{"compound": "tetramanganese nitride", "space_group": "Pm-3m", "method": "PET-OMat-S (machine-learned potential)", "volume [Å³/atom]": 10.5, "observed": "volume 11.57 Å³/atom (diffraction)"}
{"compound": "Al2RuScO6", "space_group": "R3", "method": "PET-OMat-S (machine-learned potential)", "lowest optical phonon at the zone centre (negative if imaginary) [cm⁻¹]": 209.0}
{"compound": "Al4Ni2CoRu", "space_group": "Pmmm", "method": "GGA-PBEsol", "magnetic moment [μB/atom]": 0.02}
{"compound": "1T-VTe2", "space_group": "P-3m1", "system": "+3% uniaxial strain along [0001], other dimensions held", "method": "DFT-LDA", "density of states within about 0.2 eV of the Fermi level [states/eV per atom]": 0.735, "mean Fermi velocity [10⁵ m/s]": 2.991, "spin polarisation near the Fermi level [%]": 0.73, "largest spin moment on one atom [μB]": 0.770, "energy relative to the unstrained cell [meV/atom]": 2.296, "uniaxial stress, positive in tension [GPa]": 0.807}